Task: estimate the rSCAN result for MgZn2O3 (space group P63mc) (at 3 GPa).
Answer: average volume per atom 11.5 Å3/atom

Experiment gives SnO2 (P42/mnm) a volume of 11.92 Å³/atom (diffraction).
Task: estimate the GGA-PBEsol result for anatase-type tin(IV) oxide (space group I41/amd).
Answer: average volume per atom 13.8 Å3/atom

Task: estimate the WC result for Tl2InCl3 (space group Cmmm).
Answer: average volume per atom 26.5 Å3/atom

Q: What does GGA-PBE give for α-MgPd3?
A: The average volume per atom is 15.6 Å3/atom.

Q: What does GGA-PBEsol give for GeSb2Se2Te2 (space group Imm2)?
A: The average volume per atom is 28.4 Å3/atom.

Experiment gives unstrained Sb (R-3m) a volume of 30.20 Å³/atom (diffraction).
Q: What does PET-OMAD-S (machine-learned potential) give for rhombohedral elemental antimony (-1.5% (0001) biaxial strain)?
A: The average volume per atom is 29.3 Å3/atom.

Q: What does LDA give for AgAuS (space group Cmcm)?
A: The average volume per atom is 18.5 Å3/atom.

Task: estimate the SevenNet-0 (machine-learned potential) result for WTa3Si2Ge2 (space group Pm) (remark: doubtful: it relaxed to a cell whose proportions differ from the given one's by over 8%).
Answer: average volume per atom 16.6 Å3/atom

As measured, Li2CaSiO4 (I-42m) has a volume of 10.33 Å³/atom (diffraction).
Task: estimate the rigid-ion Morse (force field) result for Li2CaSiO4 (lithium calcium orthosilicate) (space group P3121).
Answer: average volume per atom 11.1 Å3/atom

Q: What does PET-OMAD-S (machine-learned potential) give for Zn3CTe (space group Pmmm) (under 4 GPa pressure)?
A: The average volume per atom is 16.3 Å3/atom.

Measurements on InY (Pm-3m) find a volume of 27.65 Å³/atom (diffraction).
Task: estimate the optB88-vdW result for CsCl-type InY.
Answer: average volume per atom 26.6 Å3/atom

Measurements on PbZrO3 (Pbam) find a volume of 14.25 Å³/atom (300 K, diffraction).
Task: estimate the GGA-PBE result for cubic perovskite lead(II) zirconate.
Answer: average volume per atom 14.7 Å3/atom

Task: estimate the r2SCAN+D3(BJ) result for AsSI (arsenic sulfoiodide) (space group Pnma).
Answer: average volume per atom 27.4 Å3/atom

Experimentally, unstrained Lu2Si2O7 (C2/m) has a volume of 12.51 Å³/atom (293 K, diffraction).
Task: estimate the GGA-PBEsol result for Lu2Si2O7 (space group C2/m) (+1% biaxial strain in the (010) plane).
Answer: average volume per atom 12.7 Å3/atom

Q: What does GGA-PBEsol give for CaPt (space group P213)?
A: The average volume per atom is 20.9 Å3/atom.

Q: What does GGA-PBEsol give for CaZrPd4Bi2 (space group R-3m)?
A: The average volume per atom is 19.7 Å3/atom.

Task: estimate the r²SCAN result for Au3Cu3Sn5In (space group P3m1).
Answer: average volume per atom 20.7 Å3/atom

Task: estimate the GGA-PBE result for In5AlAs6 (space group Cm) (uniaxially strained by +3% along [100]).
Answer: average volume per atom 28.9 Å3/atom

Task: estimate the GFN1-xTB (tight binding) result for Al4P2AsSb (space group Pmm2) (uniaxially strained by -1.5% along [001]).
Answer: average volume per atom 22.1 Å3/atom

Measurements on unstrained BaMoP2O8 (C2/m) find a volume of 14.06 Å³/atom (diffraction).
Q: What does GGA-PBEsol give for yavapaiite-type BaMoP2O8 (+2% (001) biaxial strain)?
A: The average volume per atom is 14.6 Å3/atom.

Task: estimate the SevenNet-0 (machine-learned potential) result for Sn3SiO8 (space group Pmmm).
Answer: average volume per atom 11.5 Å3/atom

Task: estimate the PBE+U result for GdRuGeSi (space group Immm).
Answer: average volume per atom 18.9 Å3/atom

Experimentally, In (I4/mmm) has a volume of 25.49 Å³/atom (diffraction).
Task: estimate the r²SCAN result for bcc indium metal.
Answer: average volume per atom 26.6 Å3/atom

In the lab, TiS (P63/mmc) shows a volume of 15.18 Å³/atom (diffraction).
Task: estimate the GGA-PBE result for TiS (space group P63/mmc).
Answer: average volume per atom 14.9 Å3/atom